Cu3FeSe4 in #215 / PBEsol+DMFT / maximum long-time d-shell magnetic moment in the paramagnetic phase: 2.355 μB / highest instantaneous on-site magnetic moment of the d electrons: 2.701 μB
PdPtSi in #123, 2/2 superlattice / r2SCAN / θD^el: 312.1 K
Bi2NbTaTi2 in #11, 2/2 superlattice / PBEsol / atomic volume: 19.3 Å^3/atom
SnPbO2 in Pm, 1 + 1 superlattice / HSE06 / CBM effective mass: 0.30 m_0
Zr2PtCo3Si2Ge2 in Pmm2, 1 + 1 superlattice / SCAN / electronic density of states near the Fermi level (within about 0.4 eV): 0.447 states/eV per atom
AgAu in #129, 4/4 superlattice / SG4 / electronic density of states near the Fermi level (within about 0.4 eV): 0.273 states/eV per atom
ZnHg2TeSe2 in Cmc21 / MACE-MPA-0 (machine-learned potential) / formation energy per atom: -0.33 eV/atom
NiRhSb2Sr in #129 / mBEEF / electronic density of states near the Fermi level (within about 0.4 eV): 0.593 states/eV per atom
beta-cristobalite-type GeO2 in #122 / r2SCAN (remark: doubtful: two programs disagree under PBEsol) / atomic volume: 16.1 Å^3/atom [observed: GeO2 (P42/mnm): volume 9.21 Å³/atom (diffraction)]
CoFeSc4 in #97 / PET-OMat-S (machine-learned potential) / formation energy per atom: -0.17 eV/atom
As2BaIn4P2Sr3 in #107, 1/1 superlattice / LAK / electronic density of states near the Fermi level (within about 0.4 eV): 0.248 states/eV per atom
CdMg4Ti2Zn in #123, 1/1 superlattice / SevenNet-0 (machine-learned potential) (remark: not the ground state) / GH: 14.29 GPa / Hill-averaged Young's modulus: 39.57 GPa / elastic stiffness constant C11: 68.28 GPa / elastic stiffness constant C12: 60.70 GPa / elastic stiffness constant C13: 46.33 GPa / elastic stiffness constant C33: 70.62 GPa
BCNa in #194 / PBEsol / CBM effective mass: 0.40 m_0
HfS8VW2 in #28, 2/2 superlattice / rev-vdW-DF2 / electronic density of states near the Fermi level (within about 0.4 eV): 0.539 states/eV per atom
B6Co2HfTi in #38, 1/1 superlattice / PET-OMat-S (machine-learned potential) / formation energy per atom: -0.69 eV/atom
AlB2-type TaB2 in P6/mmm / BEEF-vdW / atomic volume: 9.2 Å^3/atom [observed: volume 8.90 Å³/atom (diffraction)]
CCdN2 in #166 / HSE06 / formation energy per atom: 0.07 eV/atom
Al2GaHfTiW in #8, 1/1 superlattice / r2SCAN / formation energy per atom: -0.35 eV/atom
CeN4Sr2Zr in #10, 1/1 superlattice / PBEsol (remark: doubtful) / CBM effective mass: 0.33 m_0
CoHfNiSi3 in #160 / r2SCAN / a: 3.861 Å / unit-cell edge length c: 20.04 Å / density ρ: 7.323 g/cc / average nearest-neighbor distance: 2.345 Å / mean nearest-neighbour (NN) distance of cobalt for a coordination number of 8: 2.373 Å
wurtzite GaAs in P63mc / HSE03 / CBM effective mass: 0.06 m_0 [observed: GaAs (phase not stated): electron mass 0.067 m_e (isotropic)]
HfTe4V in #164, 2/2 superlattice / rVV10 / formation energy per atom: -0.48 eV/atom
Al2Cu3Hf2Ni in #156 / PET-OMat-S (machine-learned potential) / atomic volume: 15.0 Å^3/atom
B2Ir3Pu in #191 / LDA / electronic density of states near the Fermi level (within about 0.4 eV): 1.099 states/eV per atom / degree of spin polarisation around EF: 77.74 % / largest single-site spin moment (m_max): 5.099 μB